Calculated properties

| formula | symmetry | system | theory | remark | result | experiment |
|---|---|---|---|---|---|---|
| BiSb2Se3 | P3m1 | - | r2SCAN+rVV10 | doubtful: it includes the strain energy of another functional's geometry | heat of formation -0.28 eV atom⁻¹ | - |
| Pb3ZrTi2O9 | Pmm2 | - | GGA-PBEsol | doubtful | average electron effective mass 1.07 mₑ | - |
| InGa4ScN6 | P3m1 | on the lattice of InGa4AlN6 | GGA-PBEsol | - | computed Eg 1.12 eV | - |
| rock-salt NaBr | Fm-3m | at 4 GPa | GW (G0W0@PBE) | - | computed smallest direct gap 6.856 eV | NaBr (Fm-3m) at ambient pressure: band gap = 7.1 eV |
| PtNi4 | C2/m | spins ferromagnetic | GGA-PBE | - | density of electronic states g(E) within roughly 0.4 eV on either side of the Fermi level 1.456 states/eV per atom; spin polarization near the Fermi level -58.63 %; maximum site-projected spin moment 0.696 μ_B | - |
| NaVSe2 | R-3m | - | GGA-PBEsol | - | magnetic moment 0.50 μB per atom | - |
| Fe6Zn2BN | P4/mmm | - | MACE-MPA-0 (machine-learned potential) | - | c44 71.95 GPa | - |
| Ga2AlNAs2 | P3m1 | - | MACE-MPA-0 (machine-learned potential) | - | lowest optical phonon frequency at Γ (imaginary shown as negative) 58.52 cm⁻¹ | - |
| mu-phase Ta7Fe6 | - | - | CHGNet 0.3.0 (machine-learned potential) | - | V/N 14.7 Å³ per atom | - |
| ilmenite-type lithium niobate | - | - | WC | - | V/N 11.1 Å³ per atom | volume = 11.26 Å³/atom (diffraction) |
| Sr2SnNbO6 | P4/mmm | - | r²SCAN | - | density of electronic states g(E) within roughly 0.2 eV on either side of the Fermi level 0.340 states/eV per atom | - |
| GaAlAs2 | P3m1 | external pressure of 0.5 GPa | GW (G0W0@PBEsol) | - | computed smallest direct gap 1.319 eV | - |
| ScLiSTe | Pmm2 | - | PET-OMAD-S (machine-learned potential) | - | lowest optical phonon frequency at Γ (imaginary shown as negative) 79.55 cm⁻¹ | - |
| InAl2GaAs3Sb | P1 | P1 order with 54% unlike pairs | HSE | - | computed Eg 1.34 eV | - |
| In6P5As | C222 | (001) plane strained biaxially by +3%, remaining dimensions unchanged | GGA-PBEsol | - | mean nearest-neighbour distance 2.603 Å; shortest In–neighbor distance in the first coordination shell 2.596 Å; longest In bond length in the first coordination shell 2.664 Å | - |
| MgSiP2 | Pna21 | - | HSE06@PBE | - | computed Eg 2.54 eV | MgSiP2 (I-42d): band gap = 2.2 eV |